DFT (PBEsol) predicts that the (11-20) AlInCaO4 surface (R3m, No. 160) (d_slab = 6.8 Å) has a calculated bandgap energy of 2.14 eV.
r2SCAN meta-GGA predicts that PbSi2Ge3 (Imm2, No. 44) has a calculated bandgap energy of 0.00 eV.
r2SCAN meta-GGA predicts that ordered Sn2Si0.5Ge0.5C2 (I-4, No. 82) has a calculated bandgap energy of 1.01 eV.
DFT-LDA gives a 2D slab of gallium monosulfide (GaS) (R-3m, No. 166) (3 ML) a calculated bandgap energy of 1.79 eV. When GaS (3-layer polytype, R-3m) is measured, the band gap is 2.55 eV (film, room-temperature photoluminescence).
HSE03 predicts that the (1 0 0) Ga3PAs2 surface (Imm2, No. 44) (d_slab = 3.9 Å) has a calculated bandgap energy of 2.16 eV.
PBE0@PBE predicts that a 2D slab of ordered Sb2Te1.75S1.25 has a calculated bandgap energy of 1.90 eV.
DFT (PBEsol) gives Mg3ZnO4 (P4/mmm) a calculated bandgap energy of 2.55 eV.
HSE06 hybrid DFT gives a 2D slab of GaTiCl6 (R3, No. 146) (1-layer slab) a calculated bandgap energy of 2.16 eV.
LAK gives the (0001) surface of trigonal Te (P3121) (11.9 Å film) a calculated bandgap energy of 0.35 eV. In the lab, bulk Te (P3121) shows a band gap of 0.33 eV (298 K).
r2SCAN meta-GGA gives a 2D slab of CdP2SnS6 (R-3, No. 148) (3 ML) a calculated bandgap energy of 1.85 eV.
DFT (PBE) predicts that the (11-20) surface of In2Ga2AlAs5 (R3m) (6.3 Å film) has a calculated bandgap energy of 0.45 eV.
r2SCAN meta-GGA gives the (1 1 0) Heusler GaMnCo2 surface (Fm-3m, No. 225) (d_slab = 8.0 Å) a calculated bandgap energy of 0.00 eV. In the lab, bulk GaMnCo2 (L2_1 full Heusler, Fm-3m) shows a band gap of 0 eV (metallic, no gap).
DFT (PBEsol) predicts that the (1 0 0) ordered Zr0.5Ti0.5O2 surface (I-4m2, No. 119) (d_slab = 3.9 Å) has a calculated bandgap energy of 3.64 eV. Experimentally, bulk Zr0.5Ti0.5O2 (alloy, Pbcn) has a band gap of 3.65 eV (diffuse reflectance at room temperature).
DFT (PBE) predicts that a 2D slab of Pb2SeSO6 has a calculated bandgap energy of 3.36 eV.
HSE06@PBE predicts that the (11-20) surface of wurtzite CdSe (P63mc) (8.6 Å film) has a calculated bandgap energy of 2.37 eV. Measurements on bulk CdSe (P63mc) find a band gap of 1.8 eV (295 K).
AM05 predicts that the (101) surface of TaP4 (P4/mmm) (8.1 Å film) has a calculated bandgap energy of 0.00 eV.
r2SCAN meta-GGA predicts that m-zirconium(IV) oxide has a calculated bandgap energy of 4.14 eV. When it is measured, the band gap is 5.83 eV (monoclinic, direct).
r2SCAN meta-GGA predicts that the (11-20) ordered Si0.5Ge0.5 surface (P-6m2, No. 187) (7.8 Å thick hydrogen-passivated film) has a calculated bandgap energy of 1.75 eV. Experimentally, Si0.5Ge0.5 (alloy, amorphous) has an optical gap of 1.43 eV (film, hydrogenated a-Si,Ge:H, about 50 at.% Ge, magnetron sputtered, Tauc plot).
DFT (PBE) predicts that the (100) surface of Ca2Pd2Ge (Fdd2) (7.4 Å film) has a calculated bandgap energy of 0.00 eV.
GW (G0W0@PBE) predicts that Ga2AlB3N6 (Cm, No. 8) has a calculated bandgap energy of 4.28 eV.
DFT-LDA gives ordered Hf0.6Zr0.4S2 (C2/m, No. 12) a calculated bandgap energy of 0.79 eV.
DFT (PBE) predicts that the (11-20) NaCs2Br3 surface (P-3m1, No. 164) (d_slab = 9.5 Å) has a calculated bandgap energy of 3.88 eV.
r2SCAN meta-GGA predicts that BGaAlP3 (Imm2, No. 44) has a calculated bandgap energy of 0.98 eV.
PBE0 gives InY3O6 (Pc, No. 7) a calculated bandgap energy of 6.02 eV. In the lab, Y1.5In0.5O3 (alloy, Ia-3) shows a band gap of 4.7 eV (film, UV-vis transmission).